| Crystal | Space group | Functional | Remark | a-axis length [Å] | expt. |
|---|---|---|---|---|---|
| Heusler Pd2ZrAl | Fm-3m | r2SCAN meta-GGA | the lattice has imaginary phonons at 295 K in one or more functionals | 6.4233 | a = 6.394 Å (polycrystal, powder X-ray diffraction) |